{"compound": "rubidium tetraperoxotantalate", "space_group": "I-42m, #121", "method": "DFT-r2SCAN", "bulk modulus K [GPa]": 34}
{"compound": "CuLaS3Sr", "space_group": "Pnma, #62", "method": "DFT-r2SCAN", "enthalpy of formation [eV/atom]": -1.98}
{"compound": "orthorhombic dinickel germanide", "system": "(100) surface", "method": "RPBE", "remark": "on (100), N next to Ge and Ni, H to Ni", "final-state energy E_FS for NH3 dissociation (adjacent fragments, RPBE) [eV]": 0.38}
{"compound": "Se5Th2", "space_group": "Pbcn, #60", "system": "Br(Se)", "method": "the study of a defect (r2SCAN, against HSE06's band edges)", "E_form (mid-gap Fermi level, growth conditions favoring the defect) [eV]": 0.90}
{"compound": "Pb2Sb2Te5", "space_group": "P-3m1, #164", "method": "r2SCAN+rVV10", "calculated E_g^dir [eV]": 0.56}
{"compound": "ZnBeSi2N4", "space_group": "I-4", "system": "start: r²SCAN", "method": "GW (G0W0@r2SCAN)", "calculated energy band gap [eV]": 5.47}
{"compound": "MnN24Si17", "space_group": "Pm, #6", "method": "DFT-r2SCAN", "volume [Å³/atom]": 10.5}
{"compound": "AlDyIr", "space_group": "Pnma, #62", "method": "DFT-r2SCAN", "volume [Å³/atom]": 18.9}
{"compound": "Fe8Ni", "space_group": "I4/mmm", "system": "(110) surface", "method": "RPBE", "remark": "on the Fe side of (110), next to Fe", "RPBE activation energy for H2O dissociation from the gas phase [eV]": 0.52, "E_TS for H2O dissociation in RPBE [eV]": 0.516, "final-state energy E_FS for H2O dissociation (adjacent fragments, RPBE) [eV]": -1.20}
{"compound": "A-site-ordered perovskite CaCu3Mn4O12", "method": "DFT-r2SCAN", "magnetization M [Bohr magnetons per atom]": 0.45}
{"compound": "zincblende magnesium telluride", "system": "Sb(Te)", "method": "r2SCAN+rVV10, against HSE06's band edges", "ionisation energy of the defect's deepest level with respect to the closer band edge [eV]": 1.22, "donor ionisation energy (E_C − E_D) [eV]": 2.84, "acceptor transition level of the dopant relative to the valence-band maximum [eV]": 1.22}
{"compound": "2H-tungsten diselenide", "space_group": "P6_3/mmc, #194", "system": "V(Se)", "method": "the study of a defect in HSE06 (with r2SCAN+rVV10's lattice and size correction)", "acceptor transition level of the defect above the valence band maximum (HSE06) [eV]": 1.20, "energy distance from the anion vacancy's deepest charge transition level to the closer band edge with the HSE06 hybrid functional [eV]": 0.32}
{"compound": "Sr2SnBi2", "space_group": "Immm", "system": "(011) surface", "method": "DFT-r2SCAN", "E_vac − E_F [eV]": 3.66}
{"compound": "MoNb3", "space_group": "Fm-3m, #225", "experimental value": "Nb0.75Mo0.25 (alloy, Im-3m): bulk modulus = 188.8 GPa (298 K, ultrasonic pulse superposition)", "method": "DFT-r2SCAN", "bulk modulus K [GPa]": 198}
{"compound": "AlHf2Mn8Nb", "space_group": "P3m1, #156", "system": "(11-21) surface", "method": "DFT-r2SCAN", "surface energy γ [J/m²]": 2.07}
{"compound": "InTi4N3", "space_group": "P63/mmc", "method": "DFT-r2SCAN", "enthalpy of formation [eV/atom]": -1.60}
{"compound": "Cd12PdTe16Zn3", "space_group": "I-42m, #121", "method": "r2SCAN+rVV10", "bulk modulus K [GPa]": 44}
{"compound": "Cd7Hg8S8Te8W", "space_group": "P1, #1", "method": "r2SCAN+rVV10", "magnetization M [Bohr magnetons per atom]": 0.06}
{"compound": "Ba16Cu32O31S", "space_group": "Imm2, #44", "system": "(010) surface", "method": "DFT-r2SCAN", "surface energy γ [J/m²]": 0.91}
{"compound": "As3Bi", "space_group": "R-3m, #166", "method": "DFT-r2SCAN", "bulk modulus K [GPa]": 32}
{"compound": "As3Ti4", "space_group": "I-43d, #220", "method": "DFT-PBEsol", "enthalpy of formation [eV/atom]": -0.97}
{"compound": "GaTeY2", "space_group": "P6_3/mmc, #194", "method": "r2SCAN+rVV10", "remark": "with most of the surface rearranged", "elongation of the Wulff shape": 1.99, "particle flatness (Wulff model)": 1, "percentage of total facet area from the dominant form in the equilibrium morphology [%]": 50, "weighted surface energy of the Wulff shape [J/m²]": 0.641, "formation energy of a 5 nm nanoparticle [eV/atom]": -0.874, "ECS sphericity": 0.88}
{"compound": "LiRh3", "space_group": "Imm2, #44", "method": "DFT-r2SCAN", "lowest antisite pair formation energy [eV]": 0.92}
{"compound": "zinc aluminate spinel", "system": "(100) surface", "method": "HSE06, as a correction to r2SCAN+rVV10", "HSE06 ionisation potential (IP) [eV]": 7.31, "electron affinity χ calculated with HSE06 [eV]": 1.26}